DFT results

- Cs2MoCdF6 (Fm-3m): r2SCAN meta-GGA magnetic moment 0.40 μ_B/atom
- CoNi2Pt (#10): r2SCAN meta-GGA magnetic moment 0.95 μ_B/atom
- Fe2Rh3In (#164), biaxial ε∥ = +1%, (11-20) plane: r2SCAN meta-GGA magnetic moment 1.48 μ_B/atom
- ErReAg4 (F-43m): r2SCAN meta-GGA magnetic moment 0.92 μ_B/atom
- MnNiZn2 (#123): DFT-LDA magnetic moment 0.62 μ_B/atom
- YFe2Co2Ge2 (#58): DFT (PBE) magnetic moment 0.93 μ_B/atom
- MnRuPtCo (#99): DFT (PBEsol) (remark: not the ground state) magnetic moment 1.15 μ_B/atom
- Cu2FeSnS4 (#42), biaxial ε∥ = +4.5%, (100) plane: DFT-LDA magnetic moment 0.00 μ_B/atom
- FePtNi (#156), +1.6% biaxial strain in (11-20), no Poisson relaxation: DFT (PBEsol) magnetic moment 1.26 μ_B/atom
- Co2Fe2Ni (I4mm): DFT-LDA magnetic moment 1.69 μ_B/atom
- HfVN2 (#123), -1.2% [100] uniaxial strain: DFT-LDA (remark: not the ground state) magnetic moment 0.07 μ_B/atom
- MnSn2O5 (#63): PBE+U magnetic moment 0.00 μ_B/atom
- MnFePd6 (P4/mmm): DFT (PBEsol) magnetic moment 1.09 μ_B/atom
- FeCoNi6 (#166): DFT (PBEsol) magnetic moment 1.00 μ_B/atom
- CoSbO3 (#99): DFT-LDA magnetic moment 0.00 μ_B/atom
- CrMnTe2 (#58), biaxial ε∥ = -0.75%, (001) plane: DFT-LDA magnetic moment 0.00 μ_B/atom
- Ba2FeNbO6 (#123): r2SCAN meta-GGA (remark: not the ground state) magnetic moment 0.48 μ_B/atom
- FeNi (#166): DFT (PBE) magnetic moment 1.54 μ_B/atom [experiment: FeNi (alloy, Fm-3m): saturation moment per atom = 1.64 μB (magnetic induction)]
- VO2 (Pmc21): DFT (PBE) (remark: not the ground state) magnetic moment 0.00 μ_B/atom
- BiFeO3 (#161), biaxial ε∥ = -1.5%, (0001) plane: HSEsol (remark: not the ground state) magnetic moment 1.00 μ_B/atom [experiment: BiFeO3 (perovskite): saturation moment per atom = 0.01 μB (in a saturating field, 5 K, weak ferromagnetism of canted antiferromagnet, epitaxial film, SQUID magnetometry)]
- NbV3O8 (Cm), spins ferromagnetic: DFT (PBE) magnetic moment 0.33 μ_B/atom
- AgCrS2 (#160): r2SCAN meta-GGA magnetic moment 0.75 μ_B/atom
- In2MnSnTe4 (#121), biaxial ε∥ = +0.8%, (001) plane: DFT-LDA magnetic moment 0.00 μ_B/atom
- BiMnO3 (R3c): DFT-LDA magnetic moment 0.80 μ_B/atom [experiment: BiMnO3 (phase not stated): saturation moment per atom = 0.72 μB (bulk, low temperature, per perovskite unit cell)]